Simulation summary

TiMoNb2Co8 (space group P3m1) by PBEsol (remark: doubtful) → magnetization M 0.2 μ_B/atom
Fe4N (space group Pm-3m) by revPBE → magnetization M 1.8 μ_B/atom [experiment: saturation moment per atom 1.74 μB (γ' perovskite-type, powder, 80 K, saturation magnetization)]
D03 Fe3Al by MS2 → magnetization M 1.7 μ_B/atom [experiment: saturation moment per atom 1.3 μB]
Sr2TiRuO6 (space group P4/mbm), biaxial ε∥ = -2%, (001) plane by WC → magnetization M 0.1 μ_B/atom
FeCoNi (space group P3m1), uniaxial ε_[0001] = +2%, ε⊥ = 0 by LDA → magnetization M 1.5 μ_B/atom [experiment: unstrained Fe0.3333Co0.3333Ni0.3333 (alloy, Fm-3m): saturation moment per atom 1.7 μB (5 K, SQUID magnetometry)]
LuVHg (space group Fmm2) by PBE → magnetization M 0.0 μ_B/atom
MoFeIr2B2 (space group Pmn2_1), biaxial ε∥ = +2%, (010) plane by RPBE → magnetization M 0.4 μ_B/atom
NaFeF3 (space group Cmcm), ↑↓↑↓ spin stacking of (110) planes by PBE0 → magnetization M 0.0 μ_B/atom
SnReSe4 (space group P3m1) by PBE → magnetization M 0.1 μ_B/atom
MnSe2 (space group Pa-3) by HSE06 → magnetization M 0.3 μ_B/atom [experiment: MnSe2 (P-3m1): saturation moment per atom 1.3 μB (monolayer, film, approximate, MBE-grown on GaSe-seeded GaAs)]
Fe4InAlB4 (space group Cmmm) by LAK (remark: not the ground state) → magnetization M 0.6 μ_B/atom
NaFeO2 (space group R-3m), ↑↓↑↓ spin stacking of (10-11) planes by WC → magnetization M 0.0 μ_B/atom
CoNiF4 (space group Cmmm), +3.6% shear strain between [001] and [010] by PBEsol → magnetization M 0.2 μ_B/atom
Gd2Ni3GeSi (space group P2_1/c) by PBE+U → magnetization M 2.1 μ_B/atom
Li2NiCo3O8 (space group R3m) by PBE → magnetization M 0.1 μ_B/atom
CdMnTe2 (space group Cm), uniaxial [100] strain of -1.5% by PBE → magnetization M 0.0 μ_B/atom
Cr8Fe3Ge3Si2 (space group Pm-3m) by PBE → magnetization M 0.2 μ_B/atom
Sr2NiSi2O7 (space group P-42_1m) by PBE+U → magnetization M 0.2 μ_B/atom
MnFeCo2Pt2Ni2 (space group P4/mmm) by PBEsol → magnetization M 1.4 μ_B/atom
CuCo2Ge2 (space group Pmma) by r2SCAN+rVV10 → magnetization M 0.2 μ_B/atom
CaY2CrO6 (space group R-3) by PBE → magnetization M 0.2 μ_B/atom
CoNiPCl (space group P3m1) by revPBE → magnetization M 0.5 μ_B/atom
Mo4AlSe8 (space group F-43m) by PBE → magnetization M 0.1 μ_B/atom
LaFeO3 (space group Pm-3m) by PBEsol → magnetization M 0.5 μ_B/atom [experiment: LaFeO3 (orthorhombic perovskite, Pnma): saturation moment per atom 0.0088 μB (single crystal, in a saturating field, weak ferromagnetic moment of canted antiferromagnet, bulk)]
L12 Ni3Fe, biaxial ε∥ = +1%, (001) plane by PBE → magnetization M 1.2 μ_B/atom [experiment: unstrained Ni3Fe (Cu3Au type, Pm-3m): saturation moment per atom 1.2 μB (ordered, approximate)]
CsTiOSe (space group Pmm2) by PBE → magnetization M 0.2 μ_B/atom
RhCo2 (space group P-3m1), biaxial ε∥ = +2%, (0001) plane by PBEsol → magnetization M 1.2 μ_B/atom
Mg14CuMnO16 (space group P4/mmm) by r2SCAN (remark: doubtful) → magnetization M 0.2 μ_B/atom
MnCoSn4 (space group I422), biaxial ε∥ = +2.25%, (110) plane by PBE (remark: doubtful) → magnetization M 0.0 μ_B/atom
AgCuMn2Sb2 (space group P-4m2) by LDA → magnetization M 0.0 μ_B/atom
Mo3VS8 (space group P-6m2) by r2SCAN+rVV10 → magnetization M 0.1 μ_B/atom
CeLaZn4 (space group Imm2), biaxial ε∥ = +1.5%, (001) plane by PBEsol → magnetization M 0.1 μ_B/atom